DFT results

| crystal | symmetry | system | theory | remark | result | experimental value |
|---|---|---|---|---|---|---|
| Cs2ZnSnTeSe3 | Cm | - | hybrid DFT (HSE06) | - | atomic volume 35.0 A^3/atom | - |
| WTeO6 | P4/mmm | - | TPSS | - | density of states N(E) averaged over approximately E_F ± 0.4 eV 0.165 states/eV per atom | - |
| VMo2S4 | C2/m | - | PBEsol+SOC | - | net magnetic moment μ 0.33 μB/atom | - |
| BaCa2NP | P4/mmm | at 1.5 GPa | DFT (r2SCAN) | doubtful | unit-cell edge length c 5.285 Å | - |
| Li4IrO4 | I4/m | - | HISS | not the ground state | G_Hill 33.50 GPa; E_VRH 87.10 GPa; c11 100.5 GPa; c12 51.77 GPa; c13 60.05 GPa; c33 111.2 GPa | - |
| Nb15Ga | Pm-3m | - | MACE-MPA-0 (machine-learned potential) | - | frequency of the lowest Γ-point optical mode (negative values denote imaginary frequencies) 97.96 cm-1 | - |
| ScSe2 | Pmmn | - | PET-OMAD-S (machine-learned potential) | - | atomic volume 19.6 A^3/atom | - |
| SrAg2Al3 | P6/mmm | - | DFT (r2SCAN) | - | atomic volume 20.2 A^3/atom | - |
| Mo3Co2Ni | P-6m2 | - | PET-OMat-S (machine-learned potential) | - | frequency of the lowest Γ-point optical mode (negative values denote imaginary frequencies) 73.09 cm-1 | - |
| C20H16Br2 | P-1 | at 1.5 GPa | DFT-LDA | doubtful | reciprocal of the direction-averaged inverse hole effective mass 3.106 m₀ | - |
| MgHfN2 | P3m1 | -1.5% biaxial strain in the (11-20) plane | DFT (r2SCAN) | - | calculated bandgap 2.80 eV | - |
| RbIn2GaI4 | P2/m | - | DFT (r2SCAN) | - | frequency of the lowest Γ-point optical mode (negative values denote imaginary frequencies) -38.72 cm-1 | - |
| In4GaN4As | I-4m2 | - | PET-MAD-S 1.6 (machine-learned potential) | - | atomic volume 16.6 A^3/atom | - |
| TiO2(B) | C2/m | - | GFN1-xTB (tight binding) | - | atomic volume 10.6 A^3/atom | TiO2 (P42/mnm): volume 10.39 Å³/atom (300 K, diffraction) |
| MgIr2Se6 | Cmmm | - | DFT (PBEsol) | - | density of states N(E) averaged over approximately E_F ± 0.4 eV 0.793 states/eV per atom | - |
| CoCuAs | P4/nmm | - | MACE-MPA-0 (machine-learned potential) | - | atomic volume 13.5 A^3/atom | - |